Computed values

compound & space group & system & theory & remark & result & observed \\
\hline
TaWCr2 & Fm-3m & - & r2SCAN & - & formation enthalpy 0.10 eV/atom & - \\
Ga2NAs & P3m1, trigonal & (0001)-plane biaxial strain: +0.5% & r2SCAN & - & DOS within ~0.2 eV of EF 0.109 states/eV per atom; Drude plasma energy ħω_p averaged over directions 2.296 eV; basal-plane Drude plasma energy ħω_p 2.531 eV; Drude plasma frequency for light polarized along c 1.733 eV; ρ × λ (directional average) 53.09 10⁻¹⁶ Ω m²; ρλ perpendicular to the c-axis 42.28 10⁻¹⁶ Ω m² & - \\
TaAg2Ga3 & P4mm, tetragonal & - & AM05+SOC & - & calculated electronic band gap 0.00 eV & - \\
Ta2NiAl3 & R-3m, rhombohedral & - & PBEsol & - & DOS within ~0.2 eV of EF 0.520 states/eV per atom; VRH shear modulus G 126.5 GPa; aggregate Young's modulus Y (VRH) 307.7 GPa; elastic constant C11 339.0 GPa; elastic constant C12 82.78 GPa; elastic constant C13 103.9 GPa & - \\
V5Ni & P2/m, monoclinic & - & MACE-MPA-0 (machine-learned potential) & - & mean atomic volume 13.0 Å³ per atom & - \\
BeO & P42/mnm & +1.5% biaxial strain in the (110) plane & HSE06 & - & calculated electronic band gap 8.87 eV & unstrained BeO (P63mc): band gap 10.4 eV \\
YBiO2I2 & P4mm & +2% biaxial strain in the (001) plane & G0W0+BSE & - & real part of the complex refractive index at 589 nm with excitonic effects 2.551 & - \\
SrMgPtGe2 & I-4m2, tetragonal & - & PET-MAD-S 1.6 (machine-learned potential) & - & bulk modulus 72 GPa & - \\
In5As3SO2 & Pmm2, orthorhombic & - & r2SCAN & - & unit-cell parameter a 3.967 angstrom; b-axis length 12.54 angstrom; lattice parameter c 5.811 angstrom; density ρ 4.957 g/cm³; average nearest-neighbour interatomic distance 2.321 angstrom; average distance between As and its 4 nearest neighbours 2.609 angstrom & - \\
ordered ZnAl0.5Ga0.5PO & Pc, monoclinic & - & r2SCAN & - & mean atomic volume 15.6 Å³ per atom & - \\
PdAu5 & Cmmm, orthorhombic & - & AM05 & - & formation enthalpy -0.04 eV/atom & - \\
SnSi4Ge2C & Pm, monoclinic & - & HSE06 & - & lowest zone-centre optic mode frequency (negative when imaginary) 51.26 cm-1 & - \\
L12 TiAl3 & Pm-3m & -0.5% biaxial strain in the (001) plane & HSE06 & - & DOS within ~0.2 eV of EF 0.489 states/eV per atom; average vF 5.859 10⁵ m/s; strain energy 0.509 meV/atom; direction-averaged in-plane stress σip (positive for tension) -1.137 GPa & - \\
Nb10CoIr & C2/m, monoclinic & - & MACE-MPA-0 (machine-learned potential) & - & mean atomic volume 17.2 Å³ per atom & - \\
NaAsTi2O6 & C2/m, monoclinic & - & r2SCAN+D3(BJ)-ATM & - & formation enthalpy -2.45 eV/atom & - \\
Hf2GaBi3 & P-4m2, tetragonal & - & PBEsol & - & elastic constant C33 168.9 GPa; elastic constant C44 50.15 GPa; Poisson's ratio (Voigt–Reuss–Hill average) 0.245; polycrystalline longitudinal sound velocity 3.592 km/s; isotropic aggregate VS 2.087 km/s; Debye temperature ΘD from the average sound velocity 240.8 K & - \\
Zr6ScGa2C3 & C2/m, monoclinic & - & LDA & doubtful: it includes the strain energy of another functional's geometry & formation enthalpy -0.62 eV/atom & - \\
H2HgF4 & C2/m, monoclinic & - & optB88-vdW & - & VRH shear modulus G 13.24 GPa; aggregate Young's modulus Y (VRH) 35.51 GPa; Poisson's ratio (Voigt–Reuss–Hill average) 0.341 & - \\
4H-SiC & P63mc & +0.8% uniaxial strain along [11-20] & GFN1-xTB (tight binding) & - & strain energy 0.786 meV/atom; uniaxial stress σ (positive in tension) 2.787 GPa & - \\
NaBaAgVSe4 & I-4, tetragonal & - & PET-OMat-S (machine-learned potential) & without LO-TO splitting & top zone-centre optical mode 312 cm-1 & - \\
α-cristobalite GeO2 & - & - & r2SCAN+D3(BJ)-ATM & - & lowest zone-centre optic mode frequency (negative when imaginary) 73.33 cm-1; ε∞ (isotropic average) 2.824; polarization-averaged long-wavelength refractive index 1.680; double refraction (ne − no) -0.006 & GeO2 (P42/mnm): electronic permittivity 4.4 (along c); GeO2 (amorphous): refractive index 1.607 (at 589 nm); GeO2 (hexagonal, P3121): size of the birefringence 0.04 \\
CaZnO2 & R-3m, rhombohedral & lattice fixed to that of SrZnO2 & LDA & - & calculated minimum vertical band gap 2.568 eV & - \\
Cs2KMoBrF5 & I4mm, tetragonal & (001)-plane biaxial strain: -3% & r2SCAN & without LO-TO splitting & top zone-centre optical mode 486 cm-1 & - \\
stannite Cu2CdSiTe4 & I-42m & +1.5% biaxial strain in the (001) plane, other dimensions held & evGW@r2SCAN & - & calculated minimum vertical band gap 1.030 eV & - \\
VSe2 & P42/mnm, tetragonal & - & PBEsol & - & calculated electronic band gap 0.00 eV & - \\
Nb2VAu2 & Fmmm, orthorhombic & - & r2SCAN & - & unit-cell parameter a 4.677 angstrom; b-axis length 4.678 angstrom; lattice parameter c 15.35 angstrom; density ρ 12.48 g/cm³; average nearest-neighbour interatomic distance 2.778 angstrom; average distance between Au and its 14 nearest neighbours 3.008 angstrom & - \\
IrRh2Al3 & P4/mmm & - & MS-PBEl & - & calculated electronic band gap 0.00 eV & - \\
GaBP2 & R3m, rhombohedral & (10-10)-plane biaxial strain: +1% & r2SCAN & - & calculated minimum vertical band gap 1.454 eV & - \\
SrCu2Al & C2/m, monoclinic & - & MACE-MPA-0 (machine-learned potential) & - & mean atomic volume 21.8 Å³ per atom & - \\
Pd7Zn & Fm-3m, cubic & - & HSE06 & doubtful: it includes the strain energy of another functional's geometry & formation enthalpy -0.24 eV/atom & - \\
ordered Cd0.2Hg0.8Se0.8Te0.2 & Cm, monoclinic & - & MACE-MPA-0 (machine-learned potential) & - & mean atomic volume 32.1 Å³ per atom & - \\
Ni2AuGa & P4/mmm, tetragonal & - & PBEsol & - & DOS within ~0.2 eV of EF 0.485 states/eV per atom; average vF 2.111 10⁵ m/s; VRH shear modulus G 76.17 GPa; aggregate Young's modulus Y (VRH) 201.7 GPa; elastic constant C11 271.7 GPa; elastic constant C12 130.4 GPa & - \\